formula; symmetry; method; remark; result; measured
CsSmCdSe3; Cmcm; optB86b-vdW; -; "length of lattice vector a 4.305 Å; cell length b 15.787 Å; lattice constant c 11.198 Å"; a = 4.3, b = 15.779, c = 11.201 Å (153 K, diffraction, on the paper's own axes)
Na2SO3; P-3, No. 147; DFT-PBEsol; -; "length of lattice vector a 5.466 Å; lattice constant c 6.109 Å"; a = 5.459, c = 6.179 Å (single crystal, X-ray diffraction)
Cs3Sb2I9; P-3m1, No. 164; revPBE+D3; -; "length of lattice vector a 8.435 Å; lattice constant c 10.414 Å"; a = 8.46, c = 10.398 Å (X-ray diffraction)
cubic Na2S; -; MS2; -; length of lattice vector a 6.481 Å; a = 6.53 Å (fluorite, X-ray diffraction)
Ni2MnGa; Fm-3m; r2SCAN+D3; -; length of lattice vector a 5.739 Å; a = 5.823 Å (cubic austenite)
H3PO4; P2_1/c, No. 14; LAK; -; "length of lattice vector a 5.640 Å; cell length b 4.781 Å; lattice constant c 11.397 Å; unit-cell angle β 94.08 deg"; -
B2 NiAl; Pm-3m, No. 221; r2SCAN+D4; -; length of lattice vector a 2.854 Å; a = 2.88 Å
PtSe2; P-3m1, No. 164; DFT-PBE; it relaxed far from the starting structure; "length of lattice vector a 3.752 Å; lattice constant c 6.528 Å"; a = 3.732, c = 5.072 Å (CdI2 type)
LaRu4Sb12; Im-3; BLYP; -; length of lattice vector a 9.599 Å; a = 9.278 Å (filled skutterudite, high-pressure synthesis)
perovskite KMgF3; Pm-3m; PBE+D3; -; length of lattice vector a 4.017 Å; a = 4 Å (perovskite)
orthorhombic As2O5; -; revPBE+D3; -; "length of lattice vector a 4.693 Å; cell length b 8.472 Å; lattice constant c 8.773 Å"; a = 4.626, b = 8.45, c = 8.646 Å (diffraction, on the paper's own axes)
Ca4GdO(BO3)3; Cm; vdW-DF3-opt2; -; "length of lattice vector a 8.064 Å; cell length b 15.998 Å; lattice constant c 3.540 Å; unit-cell angle β 101.16 deg"; a = 8.105, b = 16.032, c = 3.56 Å (295 K, powder XRD, on the paper's own axes)
corundum-type Mg4Ta2O9; -; DFT-r2SCAN; -; "length of lattice vector a 5.155 Å; lattice constant c 14.029 Å"; a = 5.165, c = 14.046 Å (diffraction)
MgZn2-type HfAl2; -; HSE06+D3; -; "length of lattice vector a 5.170 Å; lattice constant c 8.535 Å"; a = 5.241, c = 8.674 Å (powder X-ray diffraction)
β-pyrochlore CsOs2O6; -; vdW-DF3-opt2; -; length of lattice vector a 10.178 Å; a = 10.149 Å (β-pyrochlore)
orthorhombic GdScO3; -; r2SCAN+rVV10; -; "length of lattice vector a 5.739 Å; cell length b 7.913 Å; lattice constant c 5.464 Å"; a = 5.745, b = 7.929, c = 5.481 Å (diffraction, on the paper's own axes)
half-Heusler LuPtBi; -; vdW-DF-cx; -; length of lattice vector a 6.592 Å; a = 6.586 Å (295 K, powder X-ray diffraction refinement)
L10 FePt; P4/mmm, No. 123; DFT-PBEsol; -; "length of lattice vector a 2.713 Å; lattice constant c 3.626 Å"; a = 2.72, c = 3.72 Å (tetragonal, primitive tetragonal cell, X-ray powder diffraction)
magnesite (MgCO3); R-3c, No. 167; DFT-r2SCAN; -; "length of lattice vector a 4.636 Å; lattice constant c 14.949 Å"; a = 4.633, c = 15.016 Å (magnesite, synthetic)
L12 FePt3; Pm-3m; DFT-PBEsol; -; length of lattice vector a 3.852 Å; a = 3.88 Å (L1_2)
BaSrTi2O6; Fm-3m, No. 225; r2SCAN+D4; -; length of lattice vector a 7.889 Å; -
cubic ZrW2O8; P2_13, No. 198; DFT-PBEsol; -; length of lattice vector a 9.200 Å; a = 9.155 Å (diffraction)
Cs2MgGe3Se8; P212121; DFT-HSE06; -; "length of lattice vector a 7.773 Å; cell length b 13.781 Å; lattice constant c 17.927 Å"; a = 7.663, b = 12.724, c = 17.772 Å (293 K, diffraction, on the paper's own axes)
rutile RuO2; -; r2SCAN+rVV10; -; "length of lattice vector a 4.482 Å; lattice constant c 3.108 Å"; a = 4.51, c = 3.11 Å (tetragonal)